Pd5Ag3Au4 [P-4m2, No. 115] by DFT (r2SCAN) -> E_form -0.1 eV/atom
Mn3Sb2S6 [Cmc21, No. 36] by hybrid DFT (HSE06) -> calculated bandgap energy 1.7 eV
SrGeO3 [Pm-3m] by hybrid DFT (HSE06) -> calculated bandgap energy 2.1 eV; vs expt.: band gap = 2.7 eV (cubic perovskite)
LaCu3O4 [Pm-3n, No. 223], (211) surface by DFT (r2SCAN) -> WF 4.6 eV
Sr2La3Nb3O14 [C2, No. 5] by DFT (r2SCAN) -> net magnetic moment μ 0.0 μB/atom
ZrGe3As4 [R-3m, No. 166] by DFT (r2SCAN) -> E_form -0.1 eV/atom
rutile HfO2 [P42/mnm, No. 136] by PBE0 -> net magnetic moment μ 0.0 μB/atom
half-Heusler ScNiSb, (210) surface, no spin by DFT (r2SCAN) -> surface energy σ 1.6 J/m²
TiNi4H [Cmmm] by DFT (r2SCAN) -> E_form -0.3 eV/atom
MoPt2 [Immm, No. 71] by DFT-PBEsol -> room-temperature resistivity 14 μΩ cm
Mg2SnTa2O9 [C2/c] by hybrid DFT (HSE06) -> calculated bandgap energy 4.1 eV
Zn3Be2S5 [P21, No. 4] by hybrid DFT (HSE06) -> calculated bandgap energy 4.4 eV